DFT results

Within r²SCAN+SOC, Zr4AlGe7 (C2) is found to have a density of states within about 0.4 eV of the Fermi energy of 0.217 states/eV per atom.
a (100)-oriented MgLaRhSi2 surface (I-4m2, no. 119) (4.1 Å thick) was studied in HISS (remark: doubtful: it includes the strain energy of another functional's geometry), where its specific surface energy equals 1.30 J/m².
Mo substituting for As in Cu3AsSe4 (I-42m) (1 in 4) was studied in r²SCAN, where its cell length a equals 5.574 Å, its unit cell dimension c equals 11.03 Å, its average nearest-neighbor distance at the 4-coordinate dopant site equals 2.378 Å and its relative change in mean atomic volume equals -0.003 %.
a (11-20)-oriented KInSbH surface (R3m, no. 160) (13.6 Å thick) was studied in LDA (remark: doubtful: it includes the strain energy of another functional's geometry), where its specific surface energy equals 0.43 J/m².
Ge3C (Imm2, no. 44) was studied in BEEF-vdW, where its density of states within about 0.2 eV of the Fermi energy equals 0.216 states/eV per atom.
a (010)-oriented Ag2HgGeSSe3 surface (Cm, no. 8) (8.3 Å thick) was studied in HSE06, where its mean nearest-neighbour distance equals 2.392 Å, its slab thickness d between the centres of the outermost atoms equals 8.407 Å and its minimum distance between any two atoms equals 2.243 Å.
Within rSCAN, Si substituting for P in InGaPSb (P3m1) (25% Si) is found to have a density of states within about 0.4 eV of the Fermi energy of 0.153 states/eV per atom.
CuInGa4Se8 (P-42m, no. 111) was studied in r²SCAN, where its cell length a equals 5.493 Å and its unit cell dimension c equals 11.45 Å.
Within HSE06, BaPbF6 (R-3, no. 148) is found to have a V/N of 15.5 Å³ per atom. Measurements on BaPbF6 (R-3m) find a volume of 15.08 Å³/atom (diffraction).
The neutral lithium vacancy in Na2LiTaS4 (P-42m, no. 111) (32-atom host supercell, chemical potentials taken from the elemental phases) was studied in r²SCAN, where its energy of formation equals 4.10 eV.
Within PET-OMat-S (machine-learned potential), a (001)-oriented ZrCoGe surface (P4/nmm, no. 129) (12.8 Å thick) is found to have a specific surface energy of 1.05 J/m².
A (110)-cut slab of ordered Rb0.2K0.8F (t_film ≈ 11 Å, surface ∥ parent {321}_cubic) was studied in LDA, where its ionization potential equals 5.71 eV.